Q: What does r²SCAN give for NaSr4GdYAl(BO3)6 (P1)?
A: The incompressibility is 90 GPa.

Task: estimate the r²SCAN result for Ba3MgGe2O8 (P-3).
Answer: net magnetic moment μ 0.00 μB per atom

Q: What does a calculation of effective masses (r²SCAN on HSE06's structure, without spin-orbit coupling) give for MgBe3S4 (P6_3mc)?
A: The magnitude of the exchange splitting of the conduction band edge is 0.00 eV, the energy of the next band above the CBM at the same k-point, relative to the CBM is 1.47 eV, the closest approach in energy of the top valence band to the next lower band around the VBM is 0.00 eV, the lowest hole effective mass in any crystal direction is 1.31 m_0, the m_h* along the heaviest direction is 1.83 m_0 and the energy separation between the VBM and the opposite-spin valence band edge is 0.00 eV.

Q: What does r²SCAN give for SrPdSi (P2_13)?
A: The E_form is -0.81 eV per atom.

Task: estimate the HSE result for Sr5Bi3O (I4/mcm).
Answer: theoretical direct band gap 0.13 eV

Q: What does r²SCAN give for the (001) facet of Co6Pt18BP3 (P4/mmm)?
A: The ΔE_H2O* (r2SCAN) is -0.60 eV, the ΔE_NH3* (r2SCAN) is -1.37 eV and the E_ads(H2O) − E_ads(NH3) (r2SCAN) is 0.76 eV.

Q: What does mBJ give for AgMgZnAlTe4 (I-4)?
A: The theoretical difference between the lowest direct gap and the fundamental band gap in mBJ is 0.00 eV.

Q: What does r²SCAN+U give for Ti4W6O25 (I-4) (remark: the magnetic order is undecided)?
A: The net magnetic moment μ is 0.06 μB per atom.

Task: estimate the r²SCAN result for NaCrTiO4 (Pmc21).
Answer: E_form -2.75 eV per atom

Q: What does r²SCAN give for CoPt2O (C2/m)?
A: The D_calc is 14.70 g/cm3, the decomposition energy ΔE_d (compound minus competing phases) is 293 meV/atom, the atomization energy per atom is 5.08 eV per atom and the N(E_F) is 0.44 per eV per atom.

Q: What does r²SCAN give for the (001) facet of β-cupric selenide?
A: The adsorption energy E_ads of H at the r2SCAN level is -0.06 eV, the ΔE_CO* (r2SCAN) is -0.53 eV and the E_ads(H) − E_ads(CO) (r²SCAN) is 0.46 eV.

Q: What does r²SCAN give for Mn2Fe2BSbAs (P4/m)?
A: The E_form is -0.16 eV per atom.

Q: What does HSE give for Cd15Ga16SnO16N16 (P1)?
A: The theoretical E_g (with SOC) is 1.13 eV, the D_calc is 6.54 g/cm3 and the decomposition energy ΔE_d (compound minus competing phases) is 131 meV/atom.

Q: What does r²SCAN give for BaW24Al4B24As2 (P-42m)?
A: The V/N is 11.7 A^3/atom.

Q: What does r²SCAN give for the (221) facet of Nb3Al2C (P4_132)?
A: The surface energy γ is 2.43 J/m2.

Task: estimate the HSE result for K7AgCrV8Te7O48 (P3).
Answer: theoretical band gap 2.38 eV

Task: estimate the r²SCAN result for HoBeSi (P6_3/mmc).
Answer: D_calc 6.51 g/cm3, decomposition energy ΔE_d (compound minus competing phases) -55 meV/atom and N(E_F) 0.39 per eV per atom

Q: What does r²SCAN+rVV10 give for Cs5As3O10 (C2/c)?
A: The V/N is 20.7 A^3/atom.

Task: estimate the r²SCAN+rVV10 result for Y2MgHfTe6 (P-31m).
Answer: E_form -1.29 eV per atom

Q: What does r²SCAN give for Cu3AuZn2 (C2/m)?
A: The elastic shear modulus is 35 GPa and the Young's modulus of elasticity is 98 GPa.

Q: What does r²SCAN give for ScZr2TlC2S2 (R-3m)?
A: The elastic shear modulus is 58 GPa and the Young's modulus of elasticity is 148 GPa.

Task: estimate the r²SCAN+rVV10 result for Li2ZnSiSe4 (I-42m).
Answer: E_form -0.95 eV per atom

Task: estimate the r²SCAN+D4 result for TaSeS2 (P2_1/m).
Answer: E_form -0.80 eV per atom

Q: What does r²SCAN+rVV10 give for the (10-14) facet of yttrium hypocarbide electride?
A: The vacuum work function is 2.82 eV.
Experimentally, Y2C (R-3m) has a work function of 2.9 eV (polycrystal, photoelectron spectroscopy).

Task: estimate the r²SCAN+rVV10 result for HgSb2O6 (P-31m).
Answer: D_calc 7.58 g/cm3 and atomization energy per atom 3.90 eV per atom

Q: What does r²SCAN give for Ti5Os4 (R-3)?
A: The incompressibility is 241 GPa.

Task: estimate the r²SCAN result for the (10-10) surface of WB3 (P-6m2).
Answer: surface energy γ 3.25 J/m2

Q: What does r²SCAN give for Li9Ti20N30 (C2/m)?
A: The elastic shear modulus is 146 GPa and the Young's modulus of elasticity is 357 GPa.

Task: estimate the r²SCAN+rVV10 result for Li29MgZnO(CN2)15(NH2) (Cm).
Answer: E_form -0.77 eV per atom

Q: What does r²SCAN+rVV10 give for BeZr6Cl12 (R-3)?
A: The E_form is -1.96 eV per atom.

Task: estimate the r²SCAN result for the (001) surface of Ni8GeSi7 (P-1) (no spin).
Answer: vacuum work function 4.80 eV

Q: What does r²SCAN give for Nb3V7O20 (P1)?
A: The V/N is 10.5 A^3/atom.